Computed values

1. PdIn3 (Pmmn): DFT-r2SCAN volume 22.3 Å³/atom
2. WCo7 (Fm-3m), under biaxial strain of -1% in the (001) plane: DFT-r2SCAN volume 11.1 Å³/atom
3. C4Cl6 (C2/m): r2SCAN+D3(BJ) (remark: doubtful) volume 25.5 Å³/atom
4. 4H-silver: EAM (force field) volume 17.1 Å³/atom; vs observed: volume 18.04 Å³/atom (diffraction)